Calculated properties

GeSc2Se2Te2 (I-4m2, no. 119), (001) in-plane biaxial strain of -1% / r2SCAN meta-GGA / a-axis lattice constant: 5.725 Å / c-axis lattice parameter: 11.01 Å / crystal density: 5.298 g cm⁻³ / average distance from each atom to its closest neighbor: 2.783 Å / min. Te–1NN distance: 2.865 Å / maximum first-shell Te–neighbour separation r_max: 2.875 Å
BPS4 (I222), +2.4% biaxial strain in the (001) plane / CHGNet 0.3.0+D3(BJ) (machine-learned potential) (remark: doubtful: it relaxed to a cell whose proportions differ from the given one's by over 8%) / strain energy: 0.824 meV atom⁻¹ / avg. in-plane stress (+ = tension): 0.178 GPa
PtNiAgCu5 (Pmm2, no. 25) / DFT (PBEsol) / ΔH_f: 0.00 eV per atom
HfZrGe2O8 (Cm) / MACE-MPA-0 (machine-learned potential) / ΔH_f: -2.64 eV per atom
TiSnS4 (P-3m1), +1.6% biaxial strain in the (0001) plane / DFT-LDA / strain energy: 5.402 meV atom⁻¹ / avg. in-plane stress (+ = tension): 2.710 GPa
SrGa2H2 (P-3m1) / DFT (PBEsol) (remark: doubtful) / bare in-plane plasma frequency ω_p,ab: 1.793 eV / ħω_p,c: 1.624 eV / ρ × λ parallel to the c axis: 107.7 10⁻¹⁶ Ω m²
zinc-blende ZnS (F-43m) / DFT (PBE) (remark: without LO-TO splitting) / highest phonon wavenumber at q = 0 (without LO–TO splitting): 260 cm⁻¹ [expt.: highest zone-centre phonon = 277 cm⁻¹ (Raman scattering at room temperature)]
CsCl-type ScAg / MACE-MPA-0 (machine-learned potential) / G_H: 33.80 GPa / VRH Young's modulus: 87.63 GPa / elastic modulus C11: 100.1 GPa / elastic modulus C12: 57.46 GPa / elastic modulus C44: 46.05 GPa / VRH Poisson's ratio: 0.296
diamond (C) / DFT (PBE) / K_0: 436 GPa [expt.: bulk modulus = 443 GPa (diamond, polycrystal, CVD diamond)]
TiWCo4 (F-43m), +1.5% biaxial strain in the (111) plane / EAM (force field) / strain energy: 5.774 meV atom⁻¹ / avg. in-plane stress (+ = tension): 4.616 GPa
SbSBr (Pnma) / DFT-LDA / calculated band-gap energy: 1.51 eV [expt.: band gap = 2.22 eV]
Y3Fe4Co9B2 (P6/mmm, no. 191) / DFT (PBE) / largest local spin magnetic moment μ_spin: 2.570 Bohr magnetons
t-ZrO2, (001) in-plane biaxial strain of -2.4% / GW (G₀W₀@PBE) / calculated min. direct gap: 5.838 eV [expt.: ZrO2 (tetragonal, P42/nmc): smallest direct gap = 5.87 eV (film, nanostructure, 5 nm layers in Al2O3 nanolaminate, Al2O3 absorption subtracted, optical transmission and reflection)]
Cd2Co3O5 (I-4m2, no. 119) / DFT (PBE) / mean density of states in a window of roughly ±0.2 eV centred on E_F: 0.619 states/eV per atom / spin polarization near the Fermi level: -63.90 % / largest local spin magnetic moment μ_spin: 2.354 Bohr magnetons
Ta (Im-3m) / DFT (PBEsol) (remark: doubtful) / average distance from each atom to its closest neighbor: 2.843 Å / average of the 8 shortest interatomic distances from the Ta site: 2.843 Å
ordered Hf0.5Zr0.5Sn0.5Ge0.5O4 (Pm, no. 6), -1.5% strain along [001], no Poisson relaxation / DFT (PBEsol) / average distance from each atom to its closest neighbor: 1.988 Å / min. Hf–1NN distance: 2.047 Å / maximum first-shell Hf–neighbour separation r_max: 2.082 Å
GaAlN2 (P3m1), +1% biaxial strain in the (0001) plane, other dimensions held / revTPSS (remark: doubtful: it includes the strain energy of another functional's geometry) / strain energy: 0.479 meV atom⁻¹
Hf2N2S (Immm, no. 71) / revPBE / ΔH_f: -1.74 eV per atom
Li3Cu4NbO8 (C2/m), +1.2% uniaxial strain along [001] / DFT (PBEsol) / a-axis lattice constant: 10.84 Å / b lattice parameter: 5.642 Å / c-axis lattice parameter: 5.899 Å / crystal density: 5.361 g cm⁻³ / average distance from each atom to its closest neighbor: 1.987 Å / min. O–1NN distance: 1.948 Å
ScAl3O6 (Pm, no. 6) / DFT (PBE) / ΔH_f: -2.92 eV per atom
SiGe (P-6m2), -1.6% uniaxial strain along [11-20] / PET-OMat-S (machine-learned potential) / lowest zone-center optical phonon frequency (negative if imaginary): 51.85 cm⁻¹
rock-salt AgCl, under uniaxial strain of -0.75% in the [110] direction / DFT-LDA / strain energy: 0.049 meV atom⁻¹ / applied uniaxial stress (σ > 0 for tension): -0.081 GPa
La2NP (R-3m), -1% biaxial strain in the (0001) plane / DFT (PBE) / a-axis lattice constant: 3.945 Å / c-axis lattice parameter: 20.08 Å / crystal density: 5.941 g cm⁻³ / average distance from each atom to its closest neighbor: 2.772 Å / min. N–1NN distance: 2.714 Å / maximum first-shell N–neighbour separation r_max: 2.714 Å
Cd3SnTe4 (R3m, no. 160), at the lattice parameters of SnGe3Te4 / DFT-LDA / mean density of states in a window of roughly ±0.2 eV centred on E_F: 0.217 states/eV per atom
Fe2PtNi (Pmmm, no. 47) / r2SCAN meta-GGA / net spin moment: 1.74 Bohr magnetons per atom
Mo2SeTe3 (P3m1) / DFT-LDA / calculated min. direct gap: 0.828 eV
Ag4HfSe2S2 (P-42_1m, no. 113) / DFT (PBEsol) / calculated min. direct gap: 1.196 eV
YTi2NbO8 (I-4, no. 82) / DFT-LDA / calculated min. direct gap: 2.455 eV
pre-perovskite PbTiO3 (I4/m, no. 87) / HSE06 hybrid DFT / calculated band-gap energy: 3.52 eV
GaSe, 2D sheet / PBE+D3(BJ) / ΔH_f: -0.51 eV per atom
Ag2CuSb (Pmn2_1, no. 31) / PET-OMAD-S (machine-learned potential) / volume: 17.3 Å³/atom
B2 PtAl (Pm-3m, no. 221) / MACE-MPA-0 (machine-learned potential) / volume: 14.6 Å³/atom